Calculations on the (10-11) surface of PtTe in R-3m (10.1 Å film) with DFT-PBEsol yield a surface energy γ of 0.91 J m⁻². With DFT-PBE, we obtain for a neutral Y vacancy (site 1 of 2) in a sheet of Y2C2IBr (24-atom cell, from the pure elements) a formation energy of 3.99 eV. With MS2, we obtain for the (001) surface of scheelite-type PbWO4 in I41/a (11.9 Å film) a calculated electronic band gap of 2.99 eV. Experiment gives bulk PbWO4 (I41/a) an optical gap of 3.8 eV (Urbach fit of room-temperature absorption edge). Calculations on the (110) face of cubic zirconium silicate (ZrSiO₄) in F4̄3m, no. 216 (t_film = 11.7 Å) with DFT-PBE yield an ionization energy of 5.43 eV. Calculations on the (110) surface of CdO in F-43m (7.3 Å film) with DFT-PBE yield a surface energy γ of 0.69 J m⁻². In the lab, CdO (Fm-3m) shows a mean surface energy of 0.5 J/m² (rough surface enthalpy from heat of dissolution of powder, heat of solution calorimetry). With PBE+D3(BJ), we obtain for trigonal Hf₂SSe₂Te in P3m1, no. 156 (remark: doubtful) a near-Fermi-level density of states (DOS, window half-width ≈ 0.4 eV) of 0.181 states/eV per atom. With PBE+D3(BJ), we obtain for rhombohedral ScSbSe₂Te in R3m, no. 160 a hole conductivity effective mass (directional harmonic mean) of 0.554 mₑ, an arithmetic mean of the Voigt and Reuss shear moduli of 26.47 GPa, a Hill-averaged Young's modulus of 65.30 GPa, a C11 of 85.76 GPa and a C12 of 24.17 GPa. Calculations on the (112̄0) face of rhombohedral Sn₂Si₃C₂Ge₃ in R3m, no. 160 (t_film = 7.5 Å) with DFT (r2SCAN) yield a surface energy γ of 0.67 J m⁻².